DFT results

| Formula | Space group | Case | Method | Remark | Result | expt. |
|---|---|---|---|---|---|---|
| SnSi3 | Cmcm | -3% biaxial strain in the (001) plane | DFT (r2SCAN) | - | longest Sn–neighbour distance in the first coordination sphere 2.640 Å; lattice strain perpendicular to the (001) planes 2.209 % | - |
| MgCN2 | Pnma | pressure: 6 GPa | HSE06+BSE | - | binding energy of the first direct exciton 1.209 eV; photon energy of the first optically allowed exciton resonance 5.068 eV; index of refraction n at a wavelength of 589 nm accounting for electron-hole attraction 1.921 | - |
| Pt2Au3 | R-3m | +2% biaxial strain in the (0001) plane | HSEsol | - | calculated band gap 0.0 eV | - |
| VW | Pm-3m | - | hybrid DFT (HSE06) | - | density of states within about 0.2 eV of the Fermi energy 0.707 states/eV per atom; mean carrier speed at the Fermi energy 6.595 10⁵ m/s | - |
| CdCu6In | P-6m2 | - | DFT (r2SCAN) | - | E_form 0.0 eV per atom | - |
| ordered Sn0.5Si0.5S2 | I-4 | - | DFT (LDA) | - | harmonic average of the effective mass of holes over crystal directions 0.662 m_0; shear modulus (VRH average) 13.89 GPa; isotropic Young's modulus in the Voigt–Reuss–Hill (VRH) scheme 34.94 GPa; C11 42.14 GPa; C12 2.97 GPa | - |
| PtAlSi | F-43m | - | TPSS | - | volume 16 Å³ per atom | - |
| BaSr2O3 | Immm | - | hybrid DFT (HSE06) | - | calculated band gap 3.8 eV | - |
| B2PSb | P-4m2 | +1.12% shear, axes [110] and [001] | DFT (PBEsol) | - | calculated smallest direct gap 0.660 eV | - |
| L12 Pd3Sn | Pm-3m | +1.5% biaxial strain in the (111) plane | DFT (PBEsol) | - | lowest zone-center optical phonon frequency (negative if imaginary) 104.9 cm-1 | - |
| CsH | P63/mmc | - | DFT (r2SCAN) | - | lowest zone-center optical phonon frequency (negative if imaginary) 43.44 cm-1; average ε_∞ 2.939; long-wavelength refractive index n_∞ averaged over polarisation directions 1.714; double refraction (n_e − n_o) 0.028 | CsH (Fm-3m): refractive index = 1.28 (at 589 nm) |
| NaCaCO3F | P-6m2 | - | DFT (PBEsol) | - | E_form -2.4 eV per atom | - |
| IrAg3 | Pm-3m | - | DFT (r2SCAN) | - | volumetric mass density 13.12 g cm⁻³; mean NN distance 2.847 Å; lattice constant a 4.027 Å; mean distance d_avg of the 12 nearest atoms from the Ag site 2.847 Å | - |
| NiZrF6 | Fm-3m | biaxially strained by +1.5% in the (001) plane, cell otherwise fixed | PET-OMat-S (machine-learned potential) | - | strain energy 4.813 meV per atom; mean in-plane stress σ_∥ (positive = tensile) 2.955 GPa | - |
| BeZn5S4Te2 | P3m1 | - | DFT (PBEsol) | - | lowest zone-center optical phonon frequency (negative if imaginary) 34.68 cm-1; mean κ_lat (T = 300 K) 14.60 W/m-K; lattice thermal conductivity κ_⊥ (normal to c) at 300 K 17.20 W/m-K; directionally averaged lattice thermal conductivity at 300 K without isotope scattering 15.48 W/m-K | - |
| AuMgCuZn | F-43m | - | HSEsol | - | density of states within about 0.2 eV of the Fermi energy 0.224 states/eV per atom; mean carrier speed at the Fermi energy 14.69 10⁵ m/s | - |
| Ti4HfRu | P4/mmm | - | DFT (LDA) | - | density of states within about 0.2 eV of the Fermi energy 1.125 states/eV per atom | - |
| AgBSe2 | Cc | - | DFT (LDA) | - | calculated smallest direct gap 1.476 eV | - |
| AlN | F-43m | +1% biaxial strain in the (001) plane | DFT (PBEsol) | - | calculated smallest direct gap 3.899 eV | AlN (F-43m): smallest direct gap = 5.93 eV (film, spectroscopic ellipsometry) |
| Sr2FeAgO6 | R-3 | - | MACE-MPA-0 (machine-learned potential) | - | lowest zone-center optical phonon frequency (negative if imaginary) 15.00 cm-1 | - |
| Ti2AlC | R-3m | - | WC | - | volume 14 Å³ per atom | - |
| YNiCuZn | R3m | - | hybrid DFT (HSE06) | without LO-TO splitting | highest optical phonon frequency at Γ 224 cm-1 | - |
| HfCu3S4 | I-42m | - | DFT (PBEsol) | - | density of states within about 0.2 eV of the Fermi energy 1.032 states/eV per atom; shear modulus (VRH average) 5.64 GPa; isotropic Young's modulus in the Voigt–Reuss–Hill (VRH) scheme 16.57 GPa; C11 90.59 GPa; C12 85.61 GPa; C13 83.94 GPa | - |
| ordered Sc0.2Al0.8N | I-4m2 | -1.5% strain applied along the [100] axis | PET-MAD-S 1.6+D3(BJ) (machine-learned potential) | - | volume 11 Å³ per atom | - |
| HfZrTiN3 | P-6m2 | - | optB86b-vdW | - | calculated band gap 0.0 eV | - |
| Mg2La4TlGaN2 | I4/mmm | - | DFT (PBEsol) | - | E_form -0.8 eV per atom | - |
| AgAlSiSe4 | I-4 | - | DFT (r2SCAN) | - | volume 26 Å³ per atom | - |
| LuAuOS | Cmme | - | DFT (PBEsol) | - | volume 17 Å³ per atom | - |
| MgIn3 | Pm-3m | - | DFT (PBEsol) | - | volume 24 Å³ per atom | - |
| Rb2CdO2 | I4/mmm | - | DFT (r2SCAN) | - | electron band mass 0.68 m_0 | - |
| InGaZnO4 | R3m | biaxially strained by -3% in the (0001) plane, cell otherwise fixed | vdW-DF3-opt2 | - | calculated smallest direct gap 1.298 eV | unstrained InGaZnO4 (R-3m): band gap = 3.5 eV (single crystal) |
| FePt2Ni | P4/mmm | (001)-plane biaxial strain: +0.5% | DFT (r2SCAN) | - | volume 14 Å³ per atom | - |